Simulation summary

| Compound | Symmetry | System | Method | Remark | Result | measured |
|---|---|---|---|---|---|---|
| ordered WSe₁.₇₅Te₀.₂₅ | Cm | under biaxial strain of +1.2% in the (100) plane | GFN1-xTB (tight binding) | - | harmonic average of the effective mass of holes over crystal directions 0.807 m₀; ΔE vs. the undeformed cell 3.115 meV/atom; average in-plane stress (σ_xx + σ_yy)/2 (tensile > 0) 2.169 GPa | - |
| NbTiCrN₃ | P3m1 | under biaxial strain of +2% in the (112̄0) plane | PET-OMat-S (machine-learned potential) | - | ΔE vs. the undeformed cell 9.585 meV/atom; average in-plane stress (σ_xx + σ_yy)/2 (tensile > 0) 7.702 GPa | - |
| LuScF₆ | P2/m | - | DFT-PBE | - | bulk modulus K 92 GPa | - |
| VTiO₄ | - | 2D sheet | DFT-PBE | - | vacuum work function 6.3 eV | - |
| pilsenite (Bi₄Te₃) | R3̄m | - | DFT (LDA) | - | atomic volume 33 Å³ per atom | volume 34.22 Å³/atom (diffraction) |
| B2 AlRu | - | - | revPBE | - | average DOS within approximately ±0.2 eV of the Fermi level 0.830 states/eV per atom; mean Fermi velocity ⟨v_F⟩ 5.337 10⁵ m/s | - |
| ordered FeGe₀.₅Si₀.₅ | P6̄m2 | - | AM05 | doubtful: it includes the strain energy of another functional's geometry | ΔH_f -0.3 eV per atom | - |
| AlGa₂BN₄ | P3m1 | - | HSE06@PBE | - | calculated minimum direct band gap 4.303 eV | - |
| VGe₃ | Pm3̄n | -0.75% uniaxial strain parallel to [111] | DFT-PBEsol | - | atomic volume 16 Å³ per atom | - |
| MgBr₂ | P4₂/mnm | - | GW (G₀W₀@PBE) | - | calculated minimum direct band gap 5.330 eV | MgBr2 (P-3m1): band gap 8.2 eV |
| Hf2TiO6 | Immm | at 8 GPa | DFT-PBEsol | - | cell length a 3.493 Å; unit-cell edge length b 4.916 Å; unit-cell parameter c 10.37 Å; D_calc 9.344 g/cc; mean distance to the closest neighbouring atom 2.092 Å; minimum first-shell distance around Ti 2.070 Å | - |
| ordered In₀.₂₅Ga₀.₂₅Al₀.₅Sb | Pmm2 | - | DFT-PBEsol | - | ΔH_f -0.1 eV per atom | - |
| ScWMn11 | Cm | - | DFT-PBE | - | largest single-site spin moment (m_max) 1.690 Bohr magnetons | - |
| ordered Cd₀.₂₅Zn₀.₇₅Te | Cm | under biaxial strain of -0.75% in the (001) plane | GLLB-SC | - | calculated E_g 1.8 eV | - |
| NbLiO₃ | Cmcm | - | DFT-PBEsol | - | atomic volume 14 Å³ per atom | NbLiO3 (R3c): volume 10.62 Å³/atom (300 K, diffraction) |
| Mg3Ni3VO8 | C2/m | - | PBE+U | - | largest single-site spin moment (m_max) 1.780 Bohr magnetons | - |
| ordered Ge₀.₀₆₂₅Si₀.₉₃₇₅ | Amm2 | under biaxial strain of +1% in the (010) plane | DFT-r2SCAN | - | atomic volume 21 Å³ per atom | - |
| W₄TaGeSi₉ | I4mm | (001) plane strained biaxially by +1%, remaining dimensions unchanged | DFT-PBE | - | calculated E_g 0.0 eV | - |
| BPO4 | I222 | -1.5% uniaxial strain along [100] | DFT (LDA) | - | effective mass of electrons 0.66 m₀ | - |
| Sn₂ZrGeO₈ | Cmm2 | - | LDA+U | - | harmonic average of the effective mass of holes over crystal directions 1.608 m₀ | - |
| Li₅NCl₂ | R3̄m | +0.75% uniaxial strain parallel to [11̄00] | DFT-r2SCAN | - | ε(0) 10 | - |
| WSe₂ | - | 2D sheet, in-plane strain: +1%, biaxial | r2SCAN+rVV10 | - | VBM depth below vacuum 5.4 eV | - |
| GaYO₃ | P6₃/mmc | - | MACE-MPA-0 (machine-learned potential) | - | Debye temperature from elastic constants 509.7 K | - |
| KVF4 | Pmmn | - | PBE+U | - | cell length a 7.763 Å; unit-cell edge length b 7.770 Å; unit-cell parameter c 6.163 Å | - |
| fluorite CdF₂ | Fm3̄m | - | PBE+D3(BJ) | - | atomic volume 14 Å³ per atom | volume 13.03 Å³/atom (diffraction) |
| Li2TiTeO6 | R3 | - | MACE-MPA-0+D3(BJ) (machine-learned potential) | - | ΔH_f -2.2 eV per atom | - |
| In₂NAs | R3m | under biaxial strain of +3% in the (112̄0) plane | PET-MAD-S 1.6 (machine-learned potential) | - | ΔE vs. the undeformed cell 17.28 meV/atom; average in-plane stress (σ_xx + σ_yy)/2 (tensile > 0) 4.024 GPa | - |
| Al₅Cu₂Ni₂Ir | Cm | - | DFT-PBE | - | minimum first-shell distance around Al 2.385 Å; longest center-to-vertex distance in the Al coordination polyhedron 3.104 Å | - |
| ordered Cd₀.₅Zn₀.₅Te | P4̄m2 | - | DFT-PBEsol | - | atomic volume 31 Å³ per atom | - |
| YLaCO | R3m | - | DFT-PBEsol | - | D_calc 6.363 g/cc; mean distance to the closest neighbouring atom 2.492 Å; cell length a 3.608 Å; unit-cell parameter c 17.77 Å; average distance from the Y site to its 6 nearest neighbors 2.488 Å | - |
| ordered Mg₀.₅Zn₀.₅O | Pmc2₁ | -2% uniaxial strain parallel to [100] | rigid-ion Morse (force field) | - | ΔE vs. the undeformed cell 1.441 meV/atom; σ (uniaxial, tension positive) -1.970 GPa | - |
| PdNi2 | Immm | - | DFT-PBEsol | - | average DOS within approximately ±0.2 eV of the Fermi level 1.626 states/eV per atom; spin polarization ratio near the Fermi energy -80.62 %; largest single-site spin moment (m_max) 0.705 Bohr magnetons | - |